InZnGe (space group F-43m, #216) by r²SCAN => E_f 0.2 eV per atom
Nb2Ge (space group P-3m1) by GGA-PBE => near-Fermi-level density of states (DOS, window half-width ≈ 0.2 eV) 0.571 states/eV per atom, avg. Fermi velocity vF 5.029 10⁵ m/s
ordered HgS0.6Se0.4 (space group R3m, #160), on the lattice of Cd5S3Se2 by GGA-PBE => avg. NN distance rNN 2.589 Å, ⟨dNN⟩ (Hg site, 4-fold coordination) 2.617 Å
NiTaSi4 (space group R-3m, #166) by r²SCAN => near-Fermi-level density of states (DOS, window half-width ≈ 0.2 eV) 0.432 states/eV per atom
rocksalt CsBr, -3% biaxial strain in the (001) plane by r²SCAN => lowest optical-branch frequency at the BZ center (negative for an imaginary mode) 66.45 cm⁻¹
wurtzite MgTe by DFT-LDA => theoretical band gap 2.5 eV; vs measured: band gap 3.49 eV (β, wurtzite, direct)
Mg4SSeTe2 (space group Pmm2, #25) by DFT-LDA => atomic volume 28 Å^3/atom
SiSe2 (space group P42/mnm) by r²SCAN => total-energy difference E − E_P6222 128.2 meV/atom
Sb2Te3, isolated sheet, +3% biaxial strain in its plane by HSE03 => EA 4.7 eV
NbO2 (space group R-3m, #166) by DFT-LDA => near-Fermi-level density of states (DOS, window half-width ≈ 0.2 eV) 0.840 states/eV per atom, avg. Fermi velocity vF 2.713 10⁵ m/s
AlRu2Mo (space group Fm-3m, #225) by PET-OMat-S (machine-learned potential) => modulus of rigidity (Hill average) 72.72 GPa, Young's modulus (Voigt–Reuss–Hill average) 197.9 GPa, single-crystal elastic constant C11 298.2 GPa, single-crystal elastic constant C12 206.8 GPa, single-crystal elastic constant C44 99.29 GPa, Hill-averaged Poisson ratio 0.361
TaNbN2 (space group Imm2) by GGA-PBEsol => theoretical Eg^dir 0.629 eV
hexagonal La2O3 (space group P-3m1, #164), -1.5% biaxial strain in the (0001) plane by PBE+D3(BJ) (remark: without LO-TO splitting) => ω_max(Γ) 439 cm⁻¹; vs measured: unstrained La2O3 (P-3m1): highest zone-centre phonon 408 cm⁻¹ (single crystal, Raman spectroscopy)
AuCu3-type YIn3 (space group Pm-3m) by rSCAN => near-Fermi-level density of states (DOS, window half-width ≈ 0.2 eV) 0.456 states/eV per atom
ordered Ta0.25Nb0.75N (space group Pmm2, #25), -1.5% biaxial strain in the (001) plane by GGA-PBEsol => longest center-to-vertex distance in the Nb coordination polyhedron 2.194 Å, out-of-plane strain ε⊥ for the (001) orientation 0.970 %
VFe2Al (space group Fm-3m) by PET-OMat-S (machine-learned potential) => atomic volume 12 Å^3/atom
AlGaIn4As6 (space group Cm, #8), at 2 GPa by RPBE => theoretical Eg^dir 0.321 eV
SnHfGe2O8 (space group Cmm2, #35) by GGA-PBEsol => longest center-to-vertex distance in the Ge coordination polyhedron 1.952 Å
HfZrSiGeO8 (space group I-4m2), +1.2% biaxial strain in the (001) plane by GGA-PBE => cell parameter a 6.795 Å, c lattice constant 6.118 Å, crystallographic density Dx 5.860 g/cm^3, avg. NN distance rNN 1.783 Å, shortest O nearest-neighbour distance 1.650 Å, longest center-to-vertex distance in the O coordination polyhedron 1.760 Å
GeGaInTe4 (space group I-4m2, #119) by DFT-LDA => atomic volume 28 Å^3/atom
Ti3ZrSr4O12 (space group Pmmm, #47), at 6 GPa by HSE => theoretical Eg^dir 3.722 eV
ordered Ga0.5Al0.5Ru (space group Fm-3m, #225) by GGA-PBEsol => crystallographic density Dx 9.354 g/cm^3, avg. NN distance rNN 2.583 Å, cell parameter a 5.965 Å, ⟨dNN⟩ (Ru site, 8-fold coordination) 2.583 Å
TaTiSi4 (space group F222, #22) by PBE+SOC => near-Fermi-level density of states (DOS, window half-width ≈ 0.2 eV) 0.249 states/eV per atom
4H-Si by B3LYP => theoretical band gap 1.8 eV; vs measured: Si (phase not stated): band gap 1.1 eV (indirect, bulk)